ordered Hf0.5Zr0.5SiO4 [I-4m2, tetragonal] (+4.5% (001) biaxial strain) was studied in SCAN, where its theoretical lowest direct band-gap energy E_dir equals 5.132 eV.
ordered InGa0.5Al0.5O3 [Cm, monoclinic] (+3% (001) biaxial strain) was studied in DFT (PBEsol), where its theoretical lowest direct band-gap energy E_dir equals 1.479 eV.
fluorite CaF2 (uniaxial strain ε = +2% along [001]) was studied in revPBE+D3(BJ), where its theoretical lowest direct band-gap energy E_dir equals 7.462 eV. As measured, unstrained CaF2 (Fm-3m) has a smallest direct gap of 12.1 eV (far-UV reflectance).
Within HSE06@PBE, rock-salt CaS [Fm-3m, cubic] (at 1.5 GPa) is found to have a theoretical lowest direct band-gap energy E_dir of 4.438 eV. Measurements on CaS (Fm-3m) at ambient pressure find a smallest direct gap of 5.3 eV.
Cd2SeTe2Zn [P3m1, trigonal] ((0001) in-plane biaxial strain of +1.5%, no out-of-plane cell relaxation) was studied in DFT (PBE), where its theoretical lowest direct band-gap energy E_dir equals 0.353 eV.
Within HSE06@PBE, AgAsO2 [C2, monoclinic] (uniaxial strain ε = +0.5% along [001]) is found to have a theoretical lowest direct band-gap energy E_dir of 3.871 eV.
Within PBE0@PBE, MgO4Sn3 [P4mm, tetragonal] is found to have a theoretical lowest direct band-gap energy E_dir of 3.122 eV.
ordered Zn0.5Hg0.5S0.5Se0.5 [P3m1, trigonal] (at 1.5 GPa) was studied in HSE06@PBE, where its theoretical lowest direct band-gap energy E_dir equals 1.252 eV.